Computed values

GaScAl2O6 [R3, #146], +0.8% biaxial strain in the (11-20) plane; PBE; lattice constant c: 13.61 Å; density: 4.409 g/cm³; mean distance to the nearest neighbour: 1.930 Å; shortest distance from O to its first shell of neighbours: 1.894 Å; longest distance from O to its first shell of neighbours: 2.213 Å; strain normal to the (11-20) plane: -0.604 %
Ta3Nb5N8 [Imm2]; PET-OMAD-S (machine-learned potential); shear modulus (Hill average): 177.2 GPa; Young's modulus (Hill average): 444.6 GPa; Poisson's ratio (Hill average): 0.254; longitudinal speed of sound in a polycrystal: 6.954 km/s; transverse speed of sound in a polycrystal: 3.991 km/s; elastic Debye temperature: 603.8 K
InLiO [P4/mmm, #123], at 10 GPa; LDA; density of states within about 0.2 eV of the Fermi level: 0.126 states/eV per atom
niobium disulphide [P-3m1, #164], on the lattice of PtS2; PBE; density of states within about 0.2 eV of the Fermi level: 0.903 states/eV per atom; mean Fermi velocity: 3.175 10⁵ m/s
MnFePtNi9 [Amm2], +3% uniaxial strain along [100]; PBEsol; net moment: 1.00 μB/atom
Ta2O5 [Pmmn], on the lattice of V2O5; BLYP (remark: doubtful: it relaxed to a cell whose proportions differ from the given one's by over 8%); hole mass (harmonic mean over directions): 2.734 m_e
Re2S3Se [P3m1, #156]; rVV10; density of states at the Fermi level: 0.970 states/eV per atom
zirconium germanate [I-4m2, #119]; PBE; density: 4.916 g/cm³; mean distance to the nearest neighbour: 1.952 Å; lattice constant a: 3.859 Å; lattice constant c: 10.34 Å; mean distance from the Ge site to its 6 nearest neighbours: 1.950 Å
Co3Cu3Sb2 [P4mm, #99]; PET-OMat-S (machine-learned potential) (remark: without LO-TO splitting); top optical phonon: 239 cm-1
Hf3ZrO8 [Amm2, #38], +0.8% biaxial strain in the (100) plane; r2SCAN; lattice constant a: 3.551 Å; lattice constant b: 7.196 Å; lattice constant c: 10.46 Å; density: 9.381 g/cm³; mean distance to the nearest neighbour: 2.053 Å; shortest distance from Hf to its first shell of neighbours: 2.043 Å
TaCo12Ga3 [P4/mmm, #123]; PBE; volume: 11.7 Å³/atom
Cs2CdSe2O6 [R-3m, #166]; revTPSS (remark: doubtful); hole mass (harmonic mean over directions): 6.246 m_e
SnGe2SiO8 [P2]; PBE; lowest optical phonon at the zone centre (negative if imaginary): 156.8 cm⁻¹; mean electronic relative permittivity: 4.484; long-wavelength refractive index (mean over directions): 2.118
Nb3Ga [Pm-3m, #221]; PET-OMAD-S (machine-learned potential); energy of formation: -0.15 eV/atom
Ti2CoCu [P4/mmm, #123], -0.5% biaxial strain in the (100) plane; PBEsol; lattice constant c: 6.193 Å; density: 6.826 g/cm³; mean distance to the nearest neighbour: 2.564 Å; shortest distance from Cu to its first shell of neighbours: 2.630 Å; longest distance from Cu to its first shell of neighbours: 3.097 Å; strain normal to the (100) plane: 0.859 %
MoNb [P4/mmm, #123]; LDA; Drude plasma energy (mean over directions): 8.573 eV; Drude plasma energy (in the basal plane): 8.421 eV; Drude plasma energy (along c): 8.869 eV; resistivity times mean free path, ρλ (mean over directions): 5.841 10⁻¹⁶ Ω m²; resistivity times mean free path, ρλ (in the basal plane): 6.026 10⁻¹⁶ Ω m²; resistivity times mean free path, ρλ (along c): 5.503 10⁻¹⁶ Ω m²
In4PAs2Sb [I-42m]; PBEsol; volume: 29.0 Å³/atom
Al5P3As2 [I-4m2, #119]; PET-MAD-S 1.6 (machine-learned potential); lowest optical phonon at the zone centre (negative if imaginary): 81.31 cm⁻¹
VSnTe4 [P3m1, #156]; rVV10; density of states within about 0.2 eV of the Fermi level: 0.760 states/eV per atom; spin polarisation near the Fermi level: 51.79 %; largest spin moment on one atom: 1.613 μB
Re3B [Cmcm, #63], at 12 GPa; rSCAN; volume: 12.0 Å³/atom; vs measured: Re3B (Cmcm) at ambient pressure: volume 12.21 Å³/atom (diffraction)
BePbF4 [Pnma]; LDA (remark: doubtful); hole mass (harmonic mean over directions): 2.193 m_e
BiInO2Se [I4mm, #107]; SevenNet-0 (machine-learned potential); volume: 17.6 Å³/atom
H-lanthanum borate, +2% uniaxial strain along [001]; PBE+D3; hole mass (harmonic mean over directions): 1.432 m_e; energy relative to the unstrained cell: 1.106 meV/atom; uniaxial stress, positive in tension: 1.345 GPa
K2AuF5 [Cmcm, #63]; PBE+D3(BJ); energy of formation: -1.94 eV/atom
MnFeNi2P2 [Pmn21], +1% biaxial strain in the (001) plane; PBEsol; volume: 10.8 Å³/atom
AuIn [Cmmm], at 4.5 GPa; PBE; longest distance from Au to its first shell of neighbours: 3.007 Å; change in volume: -7.105 %
Pd3In2PCl [R3m]; SevenNet-l3i5 (machine-learned potential); bulk modulus: 64 GPa
half-Heusler ZrCoAs; r2SCAN; hole mass (harmonic mean over directions): 1.167 m_e; shear modulus (Hill average): 90.56 GPa; Young's modulus (Hill average): 229.6 GPa; elastic constant C11: 299.6 GPa; elastic constant C12: 97.11 GPa
zinc-blende gallium(III) arsenide, +3% uniaxial strain along [110], other dimensions held; PBE (remark: without LO-TO splitting); top optical phonon: 250 cm-1; vs measured: unstrained GaAs (F-43m): highest zone-centre phonon 269 cm⁻¹ (far-infrared ellipsometry)
BYNO [Fm-3m, #225]; MACE-MPA-0 (machine-learned potential); volume: 15.7 Å³/atom; vs measured: volume 14.99 Å³/atom (diffraction)
zinc-blende aluminium phosphide [F-43m, #216], +1.6% biaxial strain in the (111) plane, other dimensions held; PBE; calculated band gap: 1.60 eV; vs measured: unstrained AlP (sphalerite, F-43m): band gap 2.5 eV (298 K)
TaCu5 [P6322, #182]; PET-MAD-S 1.6 (machine-learned potential); volume: 12.7 Å³/atom